Calculated properties

Task: estimate the DFT-r2SCAN result for La5As2O10Br (C2/m).
Answer: non-SOC r2SCAN band gap 3.54 eV

Task: estimate the DFT-r2SCAN result for Ag3InP2O8 (C2/m).
Answer: non-SOC r2SCAN band gap 1.77 eV

Task: estimate the DFT-r2SCAN result for Tl2CaCl3F (Immm).
Answer: non-SOC r2SCAN band gap 3.49 eV

Q: What does DFT-r2SCAN give for AuHI (Fmmm)?
A: The non-SOC r2SCAN band gap is 1.76 eV.

Q: What does DFT-r2SCAN give for alluaudite-type Na3In2P3O12?
A: The non-SOC r2SCAN band gap is 4.23 eV.

Q: What does DFT-r2SCAN give for C9H9N3O5 (P-1)?
A: The non-SOC r2SCAN band gap is 2.20 eV.

Q: What does DFT-r2SCAN give for Ag3VO4 (C2/c)?
A: The non-SOC r2SCAN band gap is 1.16 eV.

Q: What does DFT-r2SCAN give for C2H10F7N2Ta (C2/c)?
A: The non-SOC r2SCAN band gap is 6.13 eV.

Q: What does DFT-r2SCAN give for YAg2CsCl6 (R3)?
A: The non-SOC r2SCAN band gap is 2.95 eV.

Task: estimate the DFT-r2SCAN result for KGeAsSe3 (P21/m).
Answer: non-SOC r2SCAN band gap 0.88 eV

Task: estimate the DFT-r2SCAN result for Ba3Be2B5O13H (Cm).
Answer: non-SOC r2SCAN band gap 4.03 eV

Q: What does DFT-r2SCAN give for KHSi2O5 (Pnma)?
A: The non-SOC r2SCAN band gap is 5.82 eV.

Q: What does DFT-r2SCAN give for Cs2SrYbAs2 (P-4m2)?
A: The non-SOC r2SCAN band gap is 0.09 eV.

Q: What does DFT-r2SCAN give for Cu10Te4S13 (Cm)?
A: The non-SOC r2SCAN band gap is 0.57 eV.

Task: estimate the DFT-r2SCAN result for HfFr2S3 (Cmcm).
Answer: non-SOC r2SCAN band gap 2.42 eV

Q: What does DFT-r2SCAN give for ThCe2Ca3As6 (C2/m)?
A: The non-SOC r2SCAN band gap is 0.71 eV.

Task: estimate the DFT-r2SCAN result for C26H27NO4 (P1).
Answer: non-SOC r2SCAN band gap 3.63 eV

Q: What does DFT-r2SCAN give for C26H36B10O8 (P-1)?
A: The non-SOC r2SCAN band gap is 3.68 eV.

Task: estimate the DFT-r2SCAN result for C12H17ClFNO (P2_1).
Answer: non-SOC r2SCAN band gap 4.39 eV

Task: estimate the DFT-r2SCAN result for AlLiCs2P2 (Ibam).
Answer: non-SOC r2SCAN band gap 1.80 eV

Q: What does DFT-r2SCAN give for K2Cd(SeO4)2·2H2O (P-1)?
A: The non-SOC r2SCAN band gap is 3.97 eV.

Task: estimate the DFT-r2SCAN result for bismuth(III) azide (P-1).
Answer: non-SOC r2SCAN band gap 2.46 eV

Task: estimate the DFT-r2SCAN result for Ti2Zn2SrO7 (Imm2).
Answer: non-SOC r2SCAN band gap 2.93 eV

Task: estimate the DFT-r2SCAN result for C8H11N3O4Zn (P-1).
Answer: non-SOC r2SCAN band gap 3.31 eV

Q: What does DFT-r2SCAN give for ReLi2Na3O6 (C2/m)?
A: The non-SOC r2SCAN band gap is 2.70 eV.

Task: estimate the DFT-r2SCAN result for InZnON (Pca2_1).
Answer: non-SOC r2SCAN band gap 0.52 eV

Task: estimate the DFT-r2SCAN result for TcK5O6 (C2/m).
Answer: non-SOC r2SCAN band gap 1.95 eV

Task: estimate the DFT-r2SCAN result for LiCs2P (Cmcm).
Answer: non-SOC r2SCAN band gap 1.60 eV

Task: estimate the DFT-r2SCAN result for In4ZnP4S (R3m).
Answer: non-SOC r2SCAN band gap 1.02 eV

Task: estimate the DFT-r2SCAN result for C20H28Br2N8 (P-1).
Answer: non-SOC r2SCAN band gap 3.10 eV

Q: What does DFT-r2SCAN give for gallium(III) arsenate (I-4)?
A: The non-SOC r2SCAN band gap is 4.44 eV.

In the lab, C18H12 (C2/c) shows an optical gap of 3.3 eV (20 K, transmission EELS).
Q: What does DFT-r2SCAN give for chrysene (C18H12)?
A: The non-SOC r2SCAN band gap is 2.54 eV.